DFT results

We ran PBE on a neutral vacant Sc site (VSc) in Cu3Au-type ScPt3 (supercell of 32 atoms) and found that its average outward breathing displacement of the defect's nearest neighbours is -0.038 Å and its largest displacement magnitude among host-lattice atoms is 0.038 Å.
When a neutral vacant N site (VN) (site 4 of 4) in Ti3Nb2CN4 in Cm, no. 8 (30-atom supercell, referenced to the pure elements) is calculated with PET-OMat-S (machine-learned potential), the ΔEf is 2.2 eV.
When Mg substituting for Si (site 2 of 3) in Ge2Si3 in C2/m (1 in 18) is calculated with PBE+rVV10L (remark: doubtful: it includes the strain energy of another functional's geometry), the substitution energy is 1.9 eV.
When a (100) slab of MnCoAs in Pmm2, no. 25 (12.4 Å thick layer) is calculated with LDA, the DOS within ~0.2 eV of EF is 0.880 states/eV per atom, the spin polarization around the Fermi energy is -23.76 % and the largest atomic spin magnetic moment is 3.495 Bohr magnetons.
We ran PBEsol on Pd in Fd-3m, no. 227 and found that its mean atomic volume is 15 Å³/atom. As measured, Pd (Fm-3m) has a volume of 14.75 Å³/atom (diffraction).
We ran PBEsol on a (110) film of In (ca. 15 Å thick, outermost indium exchanged for tin) (remark: doubtful) and found that its DOS within ~0.2 eV of EF is 0.611 states/eV per atom.
We ran MACE-MPA-0 (machine-learned potential) on a (010) slab of monoclinic Bi2O3 (4.0 Å thick layer) and found that its surface energy γ is 0.2 J/m2.
When a neutral vacant Ni site (VNi) in PdNiSi4 in R-3m, no. 166 (supercell of 24 atoms) is calculated with PBEsol, the DOS within ~0.4 eV of EF is 0.324 states/eV per atom.
When Hf on the Sc site (HfSc) in ScNi2 in Fd-3m, no. 227 (site fraction 1/8) is calculated with r2SCAN, the substitution energy is 0.1 eV.
When a (100) film of TiNiSi2 (around 8 Å in thickness, indices relative to the ordered structure's axes, outermost Ti exchanged for Hf) is calculated with rSCAN, the WF is 4.2 eV.
When the (010) surface of YPb2TaO6 in Amm2 (9.3 Å film) is calculated with SevenNet-l3i5+D3(BJ) (machine-learned potential), the surface energy γ is 0.9 J/m2.
When Au on the Zn site (AuZn) (next to 3 S and 1 Se) in CdZn2S2Se in P3m1, no. 156 (site fraction 1/8) is calculated with MACE-MPA-0 (machine-learned potential), the substitution energy is 1.9 eV.
We ran MACE-MPA-0+D3(BJ) (machine-learned potential) on As substituting for Se in β-InSe in P63/mmc (1 in 16) and found that its substitution energy is 1.4 eV.
We ran PBE on a (001) slab of argutite (GeO2) (7.2 Å thick layer) and found that its ionization energy is 6.8 eV.
When Cs2Te5 in Cmcm is calculated with PBEsol, the unit-cell edge length a is 9.384 Å, the lattice parameter b is 11.92 Å and the lattice parameter c is 10.11 Å. In experiments on it, a = 9.373, b = 12.288, c = 10.14 Å (on the paper's own axes).
We ran PBEsol on a neutral vacant Li site (VLi) (3-fold site) in Li2HfMoO6 in R3, no. 146 (40-atom supercell, referenced to the pure elements) and found that its ΔEf is 5.0 eV.